First-principles data

NiCr$_{2}$ (No. 69) (cell parameters taken from Nb$_{2}$Ni) was studied in HSE06, where its theoretical band gap equals 0.00 eV.
AlZn$_{3}$Sc$_{2}$ (No. 8) was studied in r2SCAN, where its theoretical band gap equals 0.00 eV.
magnesium metastannate (MgSnO$_{3}$) (No. 11) (cell parameters taken from MgGeO$_{3}$) was studied in PBEsol, where its theoretical band gap equals 1.59 eV. In experiments on MgSnO3 (phase not stated), the optical gap is 3.38 eV (film, direct allowed, spray-deposited from 1:1 Mg:Sn solution, annealed at 500 C, Tauc plot).
ordered Mg$_{0.25}$Zn$_{0.75}$S (No. 215) was studied in HSE06, where its theoretical band gap equals 3.52 eV. As measured, Mg0.25Zn0.75S (alloy, P63mc) has a band gap of 3.95 eV (film, 300 K, optical transmission).
Within M06, Al5P3Sb2 (I-4m2) is found to have a theoretical band gap of 2.19 eV.
Within LDA, Ge$_{7}$C$_{3}$ (No. 44) is found to have a theoretical band gap of 0.00 eV.
Al$_{2}$NbCu (No. 123) was studied in HSE06, where its theoretical band gap equals 0.00 eV.
GaCuRhIr (No. 216) was studied in HSE06, where its theoretical band gap equals 0.00 eV.
Within HSE06, delta-WN (P-6m2) (+1.8% shear strain between [1-100] and [11-20]) is found to have a theoretical band gap of 0.00 eV.
Within HISS, Cu6S2Se (I4/mmm) is found to have a theoretical band gap of 0.72 eV.
BaCsCO$_{3}$F (No. 187) was studied in HSE06, where its theoretical band gap equals 5.92 eV.
AlMoO$_{4}$ (No. 65) was studied in MGGAC, where its theoretical band gap equals 0.00 eV.
PtAsS (No. 31) was studied in HSE06, where its theoretical band gap equals 0.00 eV.
Within LDA, P (P-3m1) is found to have a theoretical band gap of 0.00 eV. Experiment gives P (black phosphorus, orthorhombic, Cmce) a band gap of 0.34 eV (direct, approximate).
potassium hexafluoropalladate(IV) (K$_{2}$PdF$_{6}$) (No. 164) was studied in BLYP, where its theoretical band gap equals 1.94 eV.
Within PBEsol+DMFT, RhK$_{2}$O$_{2}$F (No. 164) is found to have a theoretical band gap of 1.83 eV.
Within HSE06, PdSrO$_{3}$ (No. 182) is found to have a theoretical band gap of 3.32 eV.
ThOsH6 (R-3m) (+3% biaxial strain in the (10-10) plane) was studied in HSE12, where its theoretical band gap equals 3.49 eV.
Within LDA, CuAuSrGe$_{2}$ (No. 119) ((001)-plane biaxial strain: +2.25%, cell clamped out of plane) is found to have a theoretical band gap of 0.00 eV.
Within r2SCAN, ZnFe$_{6}$Si (No. 123) (remark: doubtful: it relaxed to a cell whose proportions differ from the given one's by over 8%) is found to have a theoretical band gap of 0.00 eV.
Within GW (G0W0@r²SCAN), ordered Mg$_{0.2}$Cd$_{0.8}$Se$_{0.4}$Te$_{0.6}$ (No. 160) (at a pressure of 2 GPa) is found to have a theoretical band gap of 1.42 eV.
Within RS-DDH, Al4AsSb3 (P-4m2) is found to have a theoretical band gap of 1.40 eV.
Within HSE06, MoS3 (Pbcn) (remark: doubtful: it relaxed to a cell whose proportions differ from the given one's by over 8%) is found to have a theoretical band gap of 2.08 eV.
Within LDA, VSi (No. 62) (cell parameters taken from TiSi) is found to have a theoretical band gap of 0.00 eV.
Within PBEsol, PbCaBa$_{2}$Te$_{4}$ (No. 10) is found to have a theoretical band gap of 1.67 eV.
Within HSE06, VAgMgO$_{4}$ (No. 82) is found to have a theoretical band gap of 3.87 eV.
Within HSE06, Ca2SnSe2S (Imm2) (+1.5% biaxial strain in the (001) plane) is found to have a theoretical band gap of 1.80 eV.
Within evGW0@PBEsol, K2AlH5 (P4/mmm) is found to have a theoretical band gap of 4.85 eV.
Within HSE06, InSb (Cmcm) (+1.2% biaxial strain in the (010) plane) is found to have a theoretical band gap of 0.00 eV. Experimentally, unstrained InSb (ZnS type, F-43m) has a band gap of 0.17 eV (298 K).
Within r2SCAN, In$_{2}$ZnS$_{2}$Te$_{2}$ (No. 1) is found to have a theoretical band gap of 1.37 eV.
Ta$_{2}$CuSb$_{3}$ (No. 115) (cell parameters taken from CuZr$_{2}$Sb$_{3}$) was studied in HSE06, where its theoretical band gap equals 0.00 eV.
Au$_{3}$Nb$_{3}$Ti$_{3}$Mn$_{2}$Zr (No. 35) was studied in PBEsol, where its theoretical band gap equals 0.00 eV.